{"compound": "ordered Cd0.5Zn0.5S", "space_group": "P-4m2", "system": "ε_biax = +0.8% in the (110) plane", "method": "PET-OMat-S (machine-learned potential)", "cell volume per atom [Å^3/atom]": 23.2}
{"compound": "Y3PdNiCuGa3", "space_group": "P-6", "system": "on the lattice of Y3PdNiCuAl3", "method": "SevenNet-0 (machine-learned potential)", "bulk elastic modulus [GPa]": 81}
{"compound": "indium sulfide In6S7", "space_group": "P2_1/m", "system": "ε_biax = -0.75% in the (001) plane", "method": "DFT (PBEsol)", "remark": "doubtful: the gap is so narrow that the bands may be crossed or inverted", "theoretical band gap Eg [eV]": 0.13, "lab value": "unstrained In6S7 (P21/m): band gap = 0.93 eV (optical band-edge spectroscopy)"}
{"compound": "ordered CrGaSe0.5S2.5", "space_group": "Cm", "system": "spin polarization neglected", "method": "hybrid DFT (HSE06)", "theoretical band gap Eg [eV]": 0.00}
{"compound": "Na2H4AlO4Cl", "space_group": "P4/nmm", "method": "hybrid DFT (HSE06)", "theoretical band gap Eg [eV]": 6.44}
{"compound": "CuPb4S2Te3", "space_group": "I4mm", "method": "DFT (r2SCAN)", "remark": "doubtful: it includes the strain energy of another functional's geometry", "E_form [eV atom⁻¹]": -0.32}
{"compound": "Nb-Pd compound Nb4Pd3", "space_group": "P6/mmm", "method": "DFT (PBEsol)", "E_form [eV atom⁻¹]": -0.22}
{"compound": "GeCl2F", "space_group": "I4/mmm", "method": "GW (G0W0@HSE06)", "theoretical band gap Eg [eV]": 3.20}
{"compound": "GeSe2", "space_group": "I-42d", "system": "-1.5% biaxial strain in the (110) plane, other dimensions held", "method": "hybrid DFT (HSE06)", "theoretical lowest direct bandgap [eV]": 2.818, "elastic strain energy [meV/atom]": 2.045, "average in-plane stress (tensile positive) [GPa]": -0.779, "lab value": "unstrained GeSe2 (P21/c): band gap = 2.5 eV (crystalline)"}
{"compound": "fcc Ar", "method": "HSE06+D3", "a-axis length [Å]": 5.596, "theoretical density [g/cm3]": 1.514, "mean nearest-neighbour distance [Å]": 3.957, "lab value": "a = 5.31 Å (fcc), density = 1.771 g/cm³ (fcc, 0 K)"}
{"compound": "lead mercury sulfide Pb3HgS4", "space_group": "P4/mmm", "method": "BLYP", "E_form [eV atom⁻¹]": -0.49}
{"compound": "sodium copper indium selenide NaCuIn2Se4", "space_group": "Fmm2", "method": "vdW-DF-C09", "cell volume per atom [Å^3/atom]": 27.5}